Computed values

compound & space group & case & theory & remark & electron effective mass [m0] & measured \\
\hline
trigonal SbBN$_2$ & P$\bar{3}$m1, No. 164 & under uniaxial strain of +4.5% in the [0001] direction, other dimensions fixed & DFT-LDA & doubtful & 0.55 & - \\
trigonal ScIn$_2$BN$_4$ & P3m1, No. 156 & - & r2SCAN+SOC & - & 0.21 & - \\
orthorhombic SiSe2 & Ibam & - & r2SCAN+rVV10 & - & 0.67 & - \\
monoclinic NaCu$_7$O$_4$ & C2/m, No. 12 & +4.5% shear, axes [010] and [001] & GGA-PBE & - & 1.45 & - \\
In2Te5 & I4/m & - & rev-vdW-DF2 & doubtful & 0.34 & - \\
rhombohedral GaLuO$_3$ & R32, No. 155 & - & GGA-PBEsol & - & 0.29 & - \\
α-molybdenum(IV) telluride & - & (0001) in-plane biaxial strain of -1.5% & optB88-vdW & - & 0.52 & - \\
orthorhombic W$_3$MoS$_8$ & Imm2, No. 44 & (010) biaxial strain, ε$_∥$ = +1.6%, ε$_⊥$ = 0 & GFN1-xTB (tight binding) & - & 0.73 & - \\
orthorhombic Sr$_2$BiTaO$_6$ & Pmm2, No. 25 & - & GGA-PBEsol & doubtful & 2.19 & - \\
rhombohedral InSc$_2$AlO$_6$ & R3, No. 146 & (0001) in-plane biaxial strain of +0.5% & LAK & - & 0.52 & - \\
monoclinic NbS$_2$Cl$_2$ & C2/m, No. 12 & - & DFT-LDA & doubtful & 0.75 & - \\
InGaAl₂S₅O & P1, triclinic & -3% biaxial strain in the (001) plane & GGA-PBEsol & doubtful & 0.22 & - \\
cubic strontium titanium oxide & - & (111) in-plane biaxial strain of -3% & GGA-PBEsol & - & 0.51 & SrTiO3 (Pm-3m): electron mass 1.5 mₑ (a cyclotron mass, at a low temperature, by quantum oscillations, on electron-doped single crystals) \\
HfZr3O8 & Amm2 & - & GGA-PBE & - & 0.86 & - \\
orthorhombic CaPbSn$_2$O$_6$ & Pmm2, No. 25 & at p = 2.5 GPa & GGA-PBE & - & 0.25 & - \\
tetragonal ZrHfO$_4$ & I$\bar{4}$m2, No. 119 & - & GGA-PBE & - & 0.66 & - \\
monoclinic LuInTa$_2$O$_8$ & P2, No. 3 & (001) biaxial strain, ε$_∥$ = +3%, ε$_⊥$ = 0 & GGA-PBEsol & - & 2.09 & - \\
monoclinic LaTaO$_4$ (lanthanum orthotantalate) & P2/c, No. 13 & uniaxial [001] strain of -0.5% & r²SCAN & - & 1.60 & - \\
NaKNb2O6 & R3 & - & WC & - & 0.56 & - \\
monoclinic Hf$_3$GeO$_8$ & P2/m, No. 10 & at p = 3 GPa & mBJ & - & 0.65 & - \\
tetragonal Ba$_2$ZrTiO$_6$ & P4/mmm, No. 123 & (001) biaxial strain, ε$_∥$ = +1.5%, ε$_⊥$ = 0 & GGA-PBE & - & 0.68 & - \\
Ba2ScTaO6 & Pmm2 & +1.5% uniaxial strain along [100] & r²SCAN & doubtful & 0.56 & - \\
orthorhombic Zr$_2$HfSiO$_8$ & Cmmm, No. 65 & with the lattice vectors of Zr$_2$TiSiO$_8$ & GGA-PBE & - & 0.85 & - \\
tetragonal Rb₂CsScF₆ & I4/m & - & DFT-LDA & - & 0.49 & - \\